Simulation summary

## SrAu2 in P6/mmm, #191
r2SCAN results
V/N: 25 A^3/atom
experiment: SrAu2 (Imma): volume 24.15 Å³/atom (diffraction)

## P63/mmc BN(0001) on R-3m CdCl2(0001)
r²SCAN+rVV10 results
work per unit area to separate the interface into two free surfaces: 0.258 J/m2
shortest nearest-neighbour distance across the interface: 3.38 Å
interface dipole: -0.0352 eV

## orthorhombic AlInN2(010) [wurtzite (10-10)] with a monoclinic Ta2Se3(10-1) overlayer
r²SCAN+rVV10 results
remark: this method failed a lab check: work of separation
work per unit area to separate the interface into two free surfaces: 0.887 J/m2

## orthorhombic BaBr2(001) with an orthorhombic RuGa2(001) overlayer, fit 2
r²SCAN+rVV10 results
work per unit area to separate the interface into two free surfaces: 0.712 J/m2
shortest nearest-neighbour distance across the interface: 2.70 Å
interface dipole: 1.18 eV